DFT results

AsNb3P3Ta (Pmm2) by MACE-MPA-0 (machine-learned potential) -> heat of formation -0.86 eV per atom
BaMoP2O8 (C2/m) by revTPSS -> net magnetic moment μ 0.17 μB per atom
LiNa2O4Sb (P-6m2), -1% biaxial strain in the (0001) plane by DFT-PBE -> volume 13.4 Å³ per atom
GeSi2 (C2/m), -1.5% biaxial strain in the (001) plane by DFT-PBEsol -> lowest ω_opt(Γ) (< 0 if imaginary) 93.59 1/cm
Cr2Hf2N5Zr (R3m) by DFT (LDA) -> net magnetic moment μ 0.43 μB per atom
S3TaTeW (P3m1) by PBE+D3(BJ) -> density of states N(E) averaged over approximately EF ± 0.2 eV 0.425 states/eV per atom
Si2VZr (Pmmm) by DFT (LDA) -> density of states N(E) averaged over approximately EF ± 0.2 eV 0.731 states/eV per atom, average Fermi velocity 3.743 10⁵ m/s
CHfN2Ti2 (Imm2), +0.5% uniaxial strain along [100] by DFT (r2SCAN) -> calculated band gap 0.00 eV
ordered Si0.5Ge0.5C7 (Imm2), -0.75% biaxial strain in the (100) plane by CHGNet 0.3.0 (machine-learned potential) -> volume 6.7 Å³ per atom
N3TiWZr (P3m1) by PET-OMat-S (machine-learned potential) -> volume 10.6 Å³ per atom
InCuSnBi (P3m1) by rev-vdW-DF2 -> density of states N(E) averaged over approximately EF ± 0.2 eV 0.521 states/eV per atom
MoSiW (P3m1) by PET-OMat-S (machine-learned potential) -> heat of formation 0.18 eV per atom
CdMgSSe (Pmm2), -3% biaxial strain in the (001) plane, other dimensions held by DFT-PBEsol -> static relative permittivity 7.9
CdP2S6Sn (R3) by rev-vdW-DF2 -> volume 23.1 Å³ per atom
MnFeBr4, sheet, +4% uniaxial strain in its plane, at right angles to a shortest lattice vector by DFT (LDA) -> calculated band gap 0.00 eV
HgMgTe3Zn (Pm) by PBEsol+D3 (remark: doubtful: it includes the strain energy of another functional's geometry) -> energy per atom referenced to the P3m1-ordered phase with 33% unlike pairs 3.398 meV/atom
BiCuPdSn (Pmm2), on the lattice of AuCuSnBi by DFT-PBE -> density of states N(E) averaged over approximately EF ± 0.2 eV 0.514 states/eV per atom
Ti2IrPdSi4 (Pm), +3% biaxial strain in the (001) plane by MACE-MPA-0 (machine-learned potential) -> volume 14.5 Å³ per atom
Ge2PbSn (R3m) by revPBE -> density of states N(E) averaged over approximately EF ± 0.2 eV 0.128 states/eV per atom
AlCuMoW (F-43m) by SevenNet-l3i5 (machine-learned potential) -> heat of formation 0.13 eV per atom
AuCu3-type Pd3Sc, on the lattice of LuPd3 by DFT (r2SCAN) -> bulk modulus B 119 GPa
HgLi4Na2Pb (P4/mmm) by SCAN -> density of states N(E) averaged over approximately EF ± 0.2 eV 0.438 states/eV per atom
monoclinic MgO4W, -2% biaxial strain in the (010) plane by MACE-MPA-0+D3(BJ) (machine-learned potential) -> E(ε) − E(0) 7.294 meV/atom, average in-plane stress (tensile positive) -5.303 GPa
MgCaCl4, sheet by AM05 -> VBM depth below vacuum 8.13 eV
CSi (P3m1), +1.5% biaxial strain in the (0001) plane by DFT-PBEsol -> volume 10.6 Å³ per atom; vs lab value: unstrained CSi (24-layer polytype, R3m): volume = 10.37 Å³/atom (diffraction)
As2CCa3Hf (P-6m2) by DFT (r2SCAN) -> volume 24.1 Å³ per atom
Al2C4TaTi5 (P3m1), +2.4% biaxial strain in the (0001) plane, other dimensions held by DFT (r2SCAN) -> density of states N(E) averaged over approximately EF ± 0.4 eV 0.309 states/eV per atom, E(ε) − E(0) 19.76 meV/atom, average in-plane stress (tensile positive) 10.03 GPa
Hf2O9SnSr3 (P4/mmm), +5.4% shear strain between [110] and [001] by HSE06@PBE -> calculated Eg (direct) 4.655 eV
PdPtZn2 (Pmmm), +1% biaxial strain in the (001) plane by DFT-PBEsol -> volume 14.0 Å³ per atom
Be4CdS3Se2 (R3m) by DFT (r2SCAN) -> volume 17.6 Å³ per atom
CaO8PbPt3 (R3m), -1.5% uniaxial strain along [11-20] by DFT (LDA) -> avg. transverse strain εT 0.583 %
GeSb4SnTe8, two-dimensional crystal, +0.8% uniaxial strain in its plane, at right angles to a shortest lattice vector by PBE+D3(BJ) (remark: doubtful) -> conduction band minimum below the vacuum level 4.70 eV